zircon-type ScPO4: theory against experiment

Band gap: experiment: 7.5 eV (optical gap, powder, exciton peak in VUV luminescence excitation spectrum); 7.0 eV (optical gap, single crystal, excitonic); 7.2 eV | calculated: PBE0+D3(BJ)-ATM 7.36 eV; M11 12.56 eV; LDA 4.72 eV; PBE 4.54 eV; mBJ 5.84 eV; GW (G0W0@r²SCAN) 8.01 eV; rVV10 4.50 eV; PBEsol 4.69 eV; PBE0 7.45 eV; PW91 4.48 eV; r²SCAN 5.19 eV; HSE06 6.72 eV; vdW-DF2 4.31 eV; an optimally tuned hybrid 8.17 eV